[DFT-LDA] BeZnS2 (space group #115), uniaxially strained by -3.6% along [100], zero transverse strain: directional harmonic mean hole mass ⟨1/m_h*⟩⁻¹ = 0.423 m_0, strain energy per atom = 11.90 meV per atom, σ_uniaxial (tensile > 0) = -6.552 GPa
[r2SCAN meta-GGA] rhombohedral Sb, (0001)-plane biaxial strain: +2% (remark: doubtful): density of electronic states g(E) within roughly 0.2 eV on either side of the Fermi level = 0.080 states/eV per atom
[DFT (PBEsol)] breithauptite (NiSb) (space group P63/mmc), at 5 GPa (remark: doubtful): average electron speed at the Fermi level = 6.397 10⁵ m/s
[DFT (PBEsol)] ordered Ga0.5Al0.5N (space group #129): directional harmonic mean hole mass ⟨1/m_h*⟩⁻¹ = 0.689 m_0
[DFT (PBEsol)] rhombohedral Al4C3 (space group R-3m), at 10 GPa: bulk modulus B = 203 GPa [measured: Al4C3 (R-3m) at ambient pressure: bulk modulus = 233 GPa]
[r2SCAN meta-GGA] IrCuAl2 (space group P4/mmm): C13 = 151.2 GPa, C33 = 229.0 GPa, C44 = 124.9 GPa, unscreened plasma energy averaged over polarisation directions = 5.659 eV, unscreened plasma energy in the basal plane = 5.123 eV, Drude ħω_p (c-axis component) = 6.600 eV
[DFT (PBEsol)] wurtzite ZnO (space group #186) (remark: without LO-TO splitting): highest-frequency Γ mode without LO–TO splitting = 535 1/cm [measured: highest zone-centre phonon = 552 cm⁻¹ (the silent B1 mode, at 10 K, by inelastic neutron scattering, on a single crystal)]
[DFT (PBEsol)] famatinite (Cu3SbS4), applied [110]–[001] shear of +0.75%: density of electronic states g(E) within roughly 0.2 eV on either side of the Fermi level = 0.265 states/eV per atom, strain energy per atom = 0.131 meV per atom, shearing stress = 0.291 GPa
[r2SCAN meta-GGA] TiMoC (space group #156): enthalpy of formation = -0.56 eV per atom
[DFT (PBEsol)] MoSi2-type OsAl2, (110)-plane biaxial strain: -0.5%: mean atomic volume = 13.7 Å3/atom
[r2SCAN meta-GGA] hcp Zn, (0001)-plane biaxial strain: -2.4% (remark: doubtful): average electron speed at the Fermi level = 14.73 10⁵ m/s, strain energy per atom = 3.277 meV per atom
[DFT-LDA] VRuSi (space group F-43m): lowest zone-center optical phonon frequency (negative if imaginary) = 211.7 1/cm
[PET-OMAD-S (machine-learned potential)] Hg3STe2 (space group #119): G_H = 12.20 GPa, Hill Young's modulus E_H = 33.55 GPa, C11 = 70.04 GPa, C12 = 25.25 GPa, C13 = 40.00 GPa, C33 = 52.81 GPa
[DFT (PBEsol)] ordered Mg0.75Zn0.25O (space group #8): G_H = 43.51 GPa, Hill Young's modulus E_H = 117.0 GPa, highest zone-center phonon frequency of the computed cell = 542.0 1/cm, alloy formation enthalpy from the P63mc parent compounds ZnO and MgO = -4.841 meV per atom, Poisson's ratio ν_H in the Hill approximation = 0.345, polycrystalline P-wave velocity = 7.204 km/s
[r2SCAN meta-GGA] Nb2CAs (space group P63/mmc), on the lattice of Nb2CSn: density of electronic states g(E) within roughly 0.2 eV on either side of the Fermi level = 0.555 states/eV per atom
[DFT (PBE)] wurtzite ZnS (space group P63mc), -3% uniaxial strain along [0001]: directional harmonic mean hole mass ⟨1/m_h*⟩⁻¹ = 0.388 m_0, strain energy per atom = 7.139 meV per atom, σ_uniaxial (tensile > 0) = -3.550 GPa [measured: unstrained ZnS (P63mc): hole mass = 1.4 m_e (along c, top)]
[DFT (PBEsol)] rock-salt NbC (space group Fm-3m): bulk modulus B = 322 GPa [measured: bulk modulus = 281 GPa (powder, synchrotron X-ray diffraction in a diamond anvil cell to 38 GPa)]
[DFT-LDA] ordered PtTe0.25S0.75 (space group #121) (remark: doubtful: the gap is so narrow that the bands may be inverted): directional harmonic mean hole mass ⟨1/m_h*⟩⁻¹ = 0.493 m_0
[DFT-LDA] Heusler LuNi2Sn: calculated band gap E_g = 0.00 eV
[rev-vdW-DF2] CsCl-type RuAl: mean atomic volume = 13.4 Å3/atom [measured: volume = 13.39 Å³/atom (diffraction)]
[PET-OMAD-S (machine-learned potential)] CoRu3Al4 (space group #229): G_H = 108.8 GPa, Hill Young's modulus E_H = 276.3 GPa, highest zone-center phonon frequency of the computed cell = 383.5 1/cm, alloy formation enthalpy from the Pm-3m parent compounds RuAl and CoAl = -7.631 meV per atom, Poisson's ratio ν_H in the Hill approximation = 0.270, polycrystalline P-wave velocity = 6.711 km/s
[DFT (PBEsol)] InAl2N3 (space group #156), (0001)-plane biaxial strain: +1.5%: speed of sound (shear waves, polycrystal) = 4.215 km/s, Debye temperature Θ_D from the average sound velocity = 604.9 K
[r2SCAN meta-GGA] tetragonal SiS2 (space group #122), (001)-plane biaxial strain: -4.5%: mean atomic volume = 21.3 Å3/atom [measured: unstrained SiS2 (I-42d): volume = 21.34 Å³/atom (diffraction)]
[DFT (PBEsol)] cubic BAs (space group #216), uniaxially strained by +4.5% along [111], zero transverse strain: mean distance to the closest neighbouring atom = 2.081 Å, smallest first-neighbour distance of boron = 2.081 Å, maximum first-shell bond length around boron = 2.141 Å